Task: estimate the PBE result for VP2O7 (space group Ama2).
Answer: V/N 10.4 A^3/atom
Experimentally, VP2O7 (P21) has a volume of 12.38 Å³/atom (diffraction).

Q: What does r2SCAN give for tetragonal CaPt₂Si₂ (space group No. 139) (spin-unpolarized)?
A: The V/N is 17.4 A^3/atom.

Q: What does r2SCAN give for orthorhombic Rb₃ZrF₇ (space group No. 42)?
A: The V/N is 19.0 A^3/atom.

Q: What does r2SCAN give for tetragonal Th₃Al₂C₂ (space group No. 139)?
A: The V/N is 21.1 A^3/atom.

Q: What does r2SCAN give for monoclinic K₂Cu₂Cd(CN)₆ (space group No. 8)?
A: The V/N is 18.8 A^3/atom.

Task: estimate the r2SCAN+rVV10 result for Al3RhO6 (space group R3).
Answer: V/N 9.0 A^3/atom

Task: estimate the r2SCAN+rVV10 result for Ba3P2S8 (space group R-3m).
Answer: V/N 25.1 A^3/atom

Task: estimate the r2SCAN+rVV10 result for Tl2PbO2 (space group Cmcm).
Answer: V/N 22.3 A^3/atom